Simulation summary

When Hf2NbSe6 in R-3 is calculated with rev-vdW-DF2, the computed band gap is 0.00 eV. When ZrMoSe3Te in P3m1 (-1% (0001) biaxial strain) is calculated with r2SCAN+rVV10, the V/N is 23.7 Å3/atom. When Sn4GeTe5 in I4 is calculated with hybrid DFT (HSE06), the E_form is -0.22 eV atom⁻¹. When Cd3ZnTe4 in Amm2 (-3% uniaxial strain along [100]) is calculated with bond-order (force field), the wavenumber of the lowest-lying optical phonon at the Brillouin zone centre (negative if imaginary) is 49.13 cm^-1. When cubic CaSiO3 perovskite in Pm-3m is calculated with TM, the computed band gap is 4.08 eV. When Al2CS in P-4m2 (pressure: 3 GPa) is calculated with GW (G₀W₀@r2SCAN), the computed min. direct gap is 2.487 eV. We ran HSEsol on Ti3MoCu2 in P4/mmm and found that its density of electronic states g(E) within roughly 0.4 eV on either side of the Fermi level is 0.790 states/eV per atom. We ran DFT (r2SCAN) on Ba2ZrTiN4 in P4mm (+1.2% (001) biaxial strain) and found that its V/N is 17.3 Å3/atom. We ran DFT (r2SCAN) on GaAl2N3 in I-4m2 (-1.5% [001] uniaxial strain) and found that its ΔE vs. the undeformed cell is 1.434 meV/atom and its σ (uniaxial, tension positive) is -2.674 GPa. When chalcopyrite MgSiP2 (-2.25% [001] uniaxial strain) is calculated with DFT-PBEsol, the computed band gap is 1.03 eV. Experiment gives unstrained MgSiP2 (I-42d) a band gap of 2.2 eV. We ran SevenNet-0+D3(BJ) (machine-learned potential) on BaAl2SnO6 in P-3m1 (remark: doubtful: the cell is unstable against strain in DFT) and found that its C44 is 82.31 GPa and its polycrystalline Poisson's ratio ν (Hill average) is 0.353. We ran r2SCAN+D3(BJ) on CdNS3 in R-3 and found that its V/N is 18.2 Å3/atom. We ran HISS on BaAuSn2Ge in I4mm and found that its computed band gap is 0.00 eV. When CaLaSe2 in P4/mmm is calculated with DFT-PBEsol, the bulk elastic modulus is 65 GPa. We ran DFT (r2SCAN) on Cs3Rb3H3BrCl2 in Cm and found that its average nearest-neighbor distance around Cl (CN = 6) is 3.382 Å and its average nearest-neighbor distance around Br (CN = 6) is 3.471 Å. We ran hybrid DFT (HSE06) on WMo3N4 in P-3m1 and found that its density of electronic states g(E) within roughly 0.2 eV on either side of the Fermi level is 0.270 states/eV per atom, its G_H is 249.6 GPa, its E_Hill is 621.3 GPa, its C11 is 698.9 GPa, its C12 is 248.7 GPa and its C13 is 229.4 GPa. We ran DFT (r2SCAN) on tetragonal PdO in P42/mmc and found that its bulk elastic modulus is 181 GPa. We ran DFT-PBEsol on Au2MgSiSe2Te2 in C2 (in the Au2CdSiSe2Te2 lattice) (remark: doubtful) and found that its average high-frequency dielectric constant is 11.64 and its n_∞ (orientational average) is 3.411. We ran hybrid DFT (HSE06) on TaCoPtZn in I-4m2 and found that its computed band gap is 0.00 eV. We ran DFT (r2SCAN) on wurtzite CdS in P63mc (-1% [1-100] uniaxial strain) and found that its V/N is 25.4 Å3/atom. Measurements on unstrained CdS (P63mc) find a volume of 25.12 Å³/atom (diffraction). We ran MACE-MPA-0 (machine-learned potential) on ScRh2NiB in P4/mmm (-3% biaxial strain in the (110) plane) and found that its wavenumber of the lowest-lying optical phonon at the Brillouin zone centre (negative if imaginary) is 71.36 cm^-1. When Mg6NiPtPd4 in I4/mmm (+1.6% [001] uniaxial strain) is calculated with DFT (r2SCAN), the V/N is 15.4 Å3/atom. When Ni2CuSn in P4/mmm is calculated with DFT (LDA), the computed band gap is 0.00 eV. When TaNbWMo3 in Pm is calculated with DFT-PBEsol (remark: doubtful: it relaxed to a cell whose proportions differ from the given one's by over 8%), the wavenumber of the lowest-lying optical phonon at the Brillouin zone centre (negative if imaginary) is 118.7 cm^-1, the λ_ep is 0.239 and the electron mean free path λ (300 K) is 19.12 nm.